orthorhombic MgCdZn2O4 (magnesium cadmium zinc oxide) (Pmm2), -3% biaxial strain in (100), no Poisson relaxation by DFT (LDA) (remark: doubtful) => harmonic mean of the directional hole effective masses 0.598 mₑ
alpha-sodium cobalt oxide, 20 GPa by LDA (VWN) => harmonic mean of the directional hole effective masses 3.288 mₑ
tetragonal ordered Hf0.5Zr0.5O2 (P-4m2), shear strain of +1.12% between the [110] and [001] directions by AM05 (remark: doubtful) => harmonic mean of the directional hole effective masses 1.191 mₑ
orthorhombic Li2PNO2 (Cmc21) by revPBE+D3(BJ) => harmonic mean of the directional hole effective masses 4.787 mₑ
orthorhombic ordered Ga0.75Al0.25As (Amm2) by DFT (LDA) => harmonic mean of the directional hole effective masses 0.105 mₑ
CaMg2Bi2 (P-3m1), +3% uniaxial strain along [0001] by LDA (VWN) => harmonic mean of the directional hole effective masses 0.076 mₑ; vs experimental value: unstrained CaMg2Bi2 (P-3m1): hole mass = 0.46 m_e (single crystal, density-of-states mass from room-temperature Seebeck and Hall data)
kyanite (Al2SiO5) (P-1), at 4.5 GPa by DFT-r2SCAN => harmonic mean of the directional hole effective masses 2.300 mₑ
rhombohedral NaYbS2 (sodium ytterbium sulfide) (R-3m), lattice parameters set to NaYbSe2 values by DFT-r2SCAN (remark: 4f levels left out) => harmonic mean of the directional hole effective masses 0.575 mₑ